{"formula": "Ba2PtNiS6", "sg": "Fm-3m", "xc": "r2SCAN", "a [Å]": 9.488, "D_calc [g/cm³]": 5.605, "mean distance to the closest neighbouring atom [Å]": 2.543, "smallest first-neighbour distance of platinum [Å]": 2.415, "maximum first-shell bond length around platinum [Å]": 2.415}
{"formula": "MoO3-II", "sg": "P21/m", "xc": "M08-SO", "calculated Eg (direct) [eV]": 7.421, "observed": "MoO3 (orthorhombic alpha-MoO3, Pnma): smallest direct gap = 3.2 eV (nanostructure, diffuse reflectance spectroscopy)"}
{"formula": "K2AgAuTe2", "sg": "P-6m2", "xc": "HSE06", "lowest zone-center optical phonon frequency (negative if imaginary) [cm-1]": 30.56}
{"formula": "Mg2PtO4", "sg": "Cmmm", "xc": "HSE06", "calculated VBM–CBM gap [eV]": 3.77}
{"formula": "C6H14N2", "sg": "P21/c", "case": "+2.25% biaxial strain in the (001) plane", "xc": "PET-MAD-S 1.6+D3(BJ) (machine-learned potential)", "V/N [A^3/atom]": 7.8, "observed": "unstrained C6H14N2 (P21/c): volume = 8.56 Å³/atom (170 K, diffraction)"}
{"formula": "Zr4FeAl2O", "sg": "P-3m1", "case": "on the lattice of Ti4FeAl2O", "xc": "HSE06", "DOS near EF (about ±0.2 eV) [states/eV per atom]": 0.420}
{"formula": "Cs2Rb2Ag2PAs", "sg": "Pm", "xc": "PBEsol", "formation enthalpy [eV/atom]": -0.34}
{"formula": "Pt4CoNi", "sg": "P4/nmm", "case": "+1.5% shear strain between [110] and [001]", "xc": "PET-OMat-S (machine-learned potential)", "energy relative to the unstrained structure [meV per atom]": 0.969, "σ_shear [GPa]": 1.461}